[optB86b-vdW] cobalt boride Co2B (I4/mcm): volume = 8.6 Å³ per atom [observed: volume 8.85 Å³/atom (diffraction)]
[RPBE] antifluorite Mg2Ge: volume = 22.7 Å³ per atom